First-principles data

LaScO3 (space group P3m1)
functional: GGA-PBEsol
conduction-band effective mass: 1.01 m_e

BaCu2O2 (barium copper oxide) (space group I41/amd), +3% biaxial strain in the (110) plane, other dimensions held
functional: rigid-ion Morse (force field)
remark: doubtful: it relaxed to a cell whose proportions differ from the given one's by over 8%
E(ε) − E(0): 11.22 meV/atom
mean in-plane stress σ∥ (positive = tensile): 3.405 GPa

intermetallic Sc3Cu2Cd (space group P4/mmm)
functional: r2SCAN+SOC
formation enthalpy: -0.31 eV/atom

Pd3NiSn2Sb6 (palladium nickel tin antimonide) (space group R-3)
functional: GGA-PBEsol
density of states within about 0.4 eV of the Fermi energy: 0.438 states/eV per atom

tetragonal scheelite VBiO4, -3% uniaxial strain along [001]
functional: WC
calculated Eg: 2.10 eV

Mg2SSe (space group I41/amd)
functional: GW (G0W0 from HSE06)
calculated Eg: 3.88 eV

Al4Ga4Sb5As3 (space group P3m1), -1.5% biaxial strain in the (11-20) plane
functional: optPBE-vdW
average volume per atom: 27.3 Å³ per atom

C7H9NO2Se (space group P1), on the lattice of C7H9NO2S
functional: rVV10
remark: doubtful: the cell isn't fully relaxed
conduction-band effective mass: 1.25 m_e

V5Ge3 (vanadium germanide) (space group P63/mcm), +1.5% biaxial strain in the (0001) plane
functional: r²SCAN
remark: doubtful
density of states within about 0.4 eV of the Fermi energy: 0.702 states/eV per atom
spin polarization around the Fermi energy: 18.75 %
maximum site-projected spin moment: 1.232 Bohr magnetons
E(ε) − E(0): 7.359 meV/atom
mean in-plane stress σ∥ (positive = tensile): 5.672 GPa

intermetallic Ta2Ir5Fe (space group Amm2)
functional: r²SCAN
remark: doubtful: it includes the strain energy of another functional's geometry
formation enthalpy: -0.57 eV/atom

WTa3Se8 (space group P-6m2)
functional: rev-vdW-DF2
average volume per atom: 21.8 Å³ per atom

TiMnSb (titanium manganese antimonide) (space group P4/nmm), +3.38% shear strain between [001] and [100]
functional: r²SCAN
density of states within about 0.2 eV of the Fermi energy: 0.453 states/eV per atom
E(ε) − E(0): 1.799 meV/atom
shear stress: 1.018 GPa

MoCoIrGe (molybdenum cobalt iridium germanide) (space group F-43m)
functional: rSCAN
density of states within about 0.2 eV of the Fermi energy: 0.446 states/eV per atom
average band velocity magnitude at EF: 3.228 10⁵ m/s

intermetallic Nb4MoIr3 (space group I4/mmm)
functional: HSE06
calculated Eg: 0.00 eV

Ag3AsO4 (space group P-43n), -2% biaxial strain in the (001) plane
functional: HSE06
remark: doubtful
calculated Eg^dir: 1.247 eV
experimental value: Ag3AsO4 (P-43n): optical gap = 1.55 eV (from a Tauc plot for direct transitions, at an unstated temperature, by diffuse reflectance, on a powder)

CdMgSSe (space group R3m), +1.5% uniaxial strain along [0001], other dimensions held
functional: HSE06
calculated Eg^dir: 2.118 eV
E(ε) − E(0): 1.611 meV/atom
longitudinal stress in uniaxial tension (+) or compression (−): 1.328 GPa